First-principles data

crystal & symmetry & case & theory & remark & result & measured \\
\hline
Ni$_4$PdSi$_{10}$ & Immm & - & DFT-PBE & - & density 4.905 g/cm³; mean distance to the nearest neighbour 2.372 Å; lattice constant a 3.879 Å; lattice constant b 5.590 Å; lattice constant c 19.42 Å; mean distance from the Pd site to its 8 nearest neighbours 2.487 Å & - \\
MgZr11Si8 & P4/m & - & DFT-PBE & - & formation energy -0.9 eV per atom & - \\
Al$_4$PAs$_2$Sb & P3m1 & - & PET-MAD-S 1.6 (machine-learned potential) & - & elastic constant C44 31.60 GPa; Poisson's ratio (Hill average) 0.264; Vickers hardness (empirical estimate) 5.564 GPa; longitudinal speed of sound in a polycrystal 5.672 km/s; transverse speed of sound in a polycrystal 3.212 km/s; elastic Debye temperature 369.4 K & - \\
ordered AgCl$_{0.5}$I$_{0.5}$ & P3m1 & - & DFT-PBEsol & - & volume 29 Å³ per atom & - \\
MnBr$_2$ & C2/m & at a pressure of 1.5 GPa & DFT (LDA) & - & largest spin moment on one atom 4.671 μB & MnBr2 (CdI2 type, P-3m1) at ambient pressure: ordered moment = 5 μB (for Mn) \\
ordered GaAs$_{0.5}$Sb$_{0.5}$ & Cm & - & PET-OMat-S (machine-learned potential) & - & volume 22 Å³ per atom & - \\
Co$_4$FeCrGe$_2$ & R$\bar{3}$m & - & DFT-PBEsol & - & lattice constant a 4.006 Å; lattice constant c 19.59 Å; density 8.943 g/cm³; mean distance to the nearest neighbour 2.429 Å; shortest distance from Ge to its first shell of neighbours 2.426 Å; longest distance from Ge to its first shell of neighbours 2.858 Å & - \\
Al$_5$Cu$_2$Ni$_2$Ir & Cm & under biaxial strain of -2% in the (001) plane & PET-OMat-S (machine-learned potential) & - & energy relative to the unstrained cell 9.376 meV/atom; mean in-plane stress, positive in tension -5.538 GPa & - \\
In6N5P & P3m1 & - & DFT-r2SCAN & - & density 6.407 g/cm³; mean distance to the nearest neighbour 2.197 Å; lattice constant a 3.633 Å; lattice constant c 17.91 Å; mean distance from the In site to its first shell of neighbours 2.189 Å & - \\
ordered TiSi$_{0.5}$Ge$_{0.5}$ & Pmmm & under biaxial strain of +1.5% in the (001) plane & DFT-PBEsol & - & longest distance from Si to its first shell of neighbours 2.864 Å; strain normal to the (001) plane -1.940 % & - \\
C & R$\bar{3}$m & under biaxial strain of -3% in the (0001) plane & GFN1-xTB (tight binding) & - & theoretical band gap 0.0 eV & unstrained C (diamond, Fd-3m): band gap = 5.5 eV (300 K) \\
PbK$_4$Te$_3$ & I4/mcm & - & DFT-r2SCAN & - & volume 37 Å³ per atom & - \\
Pb$_2$Cs$_2$Cl$_3$Br$_3$ & P$\bar{4}$m2 & - & DFT-PBEsol & - & hole mass (harmonic mean over directions) 0.188 m_e & - \\
Ni & - & - & DFT-PBEsol & - & density of states within about 0.2 eV of the Fermi level 1.627 states/eV per atom; mean Fermi velocity 2.935 10⁵ m/s; spin polarisation near the Fermi level -79.38 %; shear modulus (Hill average) 111.1 GPa; Young's modulus (Hill average) 286.8 GPa; elastic constant C11 320.3 GPa & shear modulus = 76 GPa (electroformed), Young's modulus = 206 GPa (fcc), C11 = 250 GPa (rounded values) \\
Hg$_5$S$_3$SeTe & R3m & -4.5% biaxial (0001) strain at constant perpendicular cell length & PBE+D3 & - & energy relative to the unstrained cell 48.50 meV/atom; mean in-plane stress, positive in tension -6.718 GPa & - \\
NbRbO$_3$ & P4mm & - & DFT-r2SCAN & - & theoretical band gap 2.1 eV & - \\
InScGeSiO$_7$ & P1 & - & DFT-PBEsol & - & theoretical band gap 3.3 eV & - \\
NbTaLi$_2$O$_6$ & C2 & uniaxially strained by +1% along [001], zero transverse strain & HSE06@PBE & - & theoretical band gap 5.8 eV & - \\
ordered CdS$_{0.5}$Se$_{0.5}$ & P3m1 & - & DFT-PBE & without LO-TO splitting & highest zone-center phonon 276 cm⁻¹ & - \\
Nb$_2$TaPO$_{10}$ & Pm & - & vdW-DF-C09 & - & volume 13 Å³ per atom & - \\
Ti$_2$ZrHf$_2$N$_5$ & I4/mmm & - & SCAN & - & density of states within about 0.2 eV of the Fermi level 0.382 states/eV per atom & - \\
Sn$_2$CGe & R3m & under uniaxial strain of -1% in the [1$\bar{1}$00] direction & DFT-PBEsol & - & mean transverse strain 0.277 % & - \\
Mn$_3$TeO$_6$ & R$\bar{3}$ & under uniaxial strain of +0.5% in the [11$\bar{2}$0] direction & MACE-MPA-0 (machine-learned potential) & - & energy relative to the unstrained cell 0.132 meV/atom; uniaxial stress, positive in tension 0.662 GPa & - \\
zincblende HfC & - & - & DFT (LDA) & - & volume 15 Å³ per atom & - \\
Rh$_3$La & R$\bar{3}$m & under uniaxial strain of -2% in the [11$\bar{2}$0] direction & DFT-PBEsol & - & volume 18 Å³ per atom & unstrained Rh3La (R-3m): volume = 18.06 Å³/atom (diffraction) \\
GeSi$_2$ & Imma & at a pressure of 6 GPa & DFT-r2SCAN & doubtful & electron effective mass 0.32 electron masses & - \\
ReSTe & F$\bar{4}$3m & - & DFT-PBE & - & volume 22 Å³ per atom & volume = 21.11 Å³/atom (296 K, diffraction) \\
ordered Cd$_{0.25}$Zn$_{0.75}$S & P3m1 & under biaxial strain of -0.75% in the (10$\bar{1}$0) plane & DFT-PBE & - & lattice constant c 12.86 Å; density 4.242 g/cm³; mean distance to the nearest neighbour 2.369 Å; shortest distance from Zn to its first shell of neighbours 2.340 Å; longest distance from Zn to its first shell of neighbours 2.388 Å; strain normal to the (10-10) plane 0.659 % & - \\
NaIn & Fd-3m & - & DFT-PBE & - & lattice constant a 7.461 Å; density 4.408 g/cm³; mean distance to the nearest neighbour 3.231 Å & a = 7.31 Å (NaTl type), density = 4.7 g/cm³ (B32) \\
Ga$_3$PAs$_2$ & P3m1 & with the lattice vectors of In$_3$PAs$_2$ & GFN1-xTB (tight binding) & - & elastic constant C44 22.75 GPa; Poisson's ratio (Hill average) 0.155; longitudinal speed of sound in a polycrystal 3.876 km/s; transverse speed of sound in a polycrystal 2.476 km/s; elastic Debye temperature 268.3 K & - \\
alpha-MoB & - & - & WC & - & density of states within about 0.2 eV of the Fermi level 0.337 states/eV per atom & - \\
MgO & Fm-3m & - & DFT-PBE & - & volume 10 Å³ per atom & volume = 9.33 Å³/atom (298 K, diffraction) \\